First-principles data

formula  space group  method  remark  maximum zone-center phonon frequency (no LO-TO splitting) [cm-1]  lab value
Nb$_2$Co$_7$  Fmmm, #69  r2SCAN  without LO-TO splitting  383  -
YCo2In  Pmma  r2SCAN  has imaginary modes; without LO-TO splitting  266  -
Mo3Co3C  Fd-3m  r2SCAN  without LO-TO splitting  658  -
NaCl-type lithium iodide  -  PBE0  without LO-TO splitting  118  LiI (Fm-3m): highest zone-centre phonon 144 cm⁻¹ (film, far-infrared transmission)